First-principles data

Na2Ba2UO2S4 (P-1) by EV93 → ⟨ε∞⟩ 4.723, zero-frequency electronic refractive index (directional average) 2.173
lanthanum fluorosulfide (P4/nmm) by PBEsol (remark: doubtful) → ⟨ε∞⟩ 5.804, zero-frequency electronic refractive index (directional average) 2.409 [experimental value: refractive index 2.06 (tetragonal, PbFCl type, least principal value, immersion)]
BeZnSeTe (Pmm2), (010) biaxial strain, ε = -3% by PBEsol (remark: doubtful) → ⟨ε∞⟩ 7.745, zero-frequency electronic refractive index (directional average) 2.783
LiAg2VS3Se (Cm) by PBEsol (remark: doubtful) → ⟨ε∞⟩ 5.122, zero-frequency electronic refractive index (directional average) 2.263
MgIn2GeN4 (I-42m) by PBEsol (remark: doubtful) → ⟨ε∞⟩ 6.938, zero-frequency electronic refractive index (directional average) 2.634
Zn2P2O7 (P21/c) by PBEsol → ⟨ε∞⟩ 3.221, zero-frequency electronic refractive index (directional average) 1.795
Sc3InN4 (Pm-3m), (001) biaxial strain, ε = -1% by PBEsol (remark: doubtful) → ⟨ε∞⟩ 12.75, zero-frequency electronic refractive index (directional average) 3.571
BaSrCuAsO (P-1) by PBEsol (remark: doubtful) → ⟨ε∞⟩ 9.371, zero-frequency electronic refractive index (directional average) 3.061
NaBaAgTiS4 (I-4) by PBEsol (remark: doubtful) → ⟨ε∞⟩ 6.957, zero-frequency electronic refractive index (directional average) 2.638
Pb3GeO5 (P-43m) by AK13 → ⟨ε∞⟩ 5.343, zero-frequency electronic refractive index (directional average) 2.312, birefringence Δn (ne − no) 0.000
aluminum antimonide (F-43m) by PBEsol → ⟨ε∞⟩ 11.85, zero-frequency electronic refractive index (directional average) 3.442, birefringence Δn (ne − no) 0.000 [experimental value: electronic permittivity 10.24, refractive index 3.2 (cubic, at 5000 nm)]
ZnSiPAs (Cc) by PBEsol (remark: doubtful) → ⟨ε∞⟩ 11.85, zero-frequency electronic refractive index (directional average) 3.442
Tl3NaS2 (P-4m2) by HLE16 (remark: doubtful) → ⟨ε∞⟩ 6.367, zero-frequency electronic refractive index (directional average) 2.523
Pb4SbBr5 (C2/m) by PBEsol (remark: doubtful) → ⟨ε∞⟩ 9.269, zero-frequency electronic refractive index (directional average) 3.045
cesium silver bismuth bromide (Fm-3m), at 1.5 GPa by PBEsol → ⟨ε∞⟩ 5.734, zero-frequency electronic refractive index (directional average) 2.395, birefringence Δn (ne − no) 0.000
AgBiSiSe4 (I-4) by PBEsol (remark: doubtful) → ⟨ε∞⟩ 10.87, zero-frequency electronic refractive index (directional average) 3.296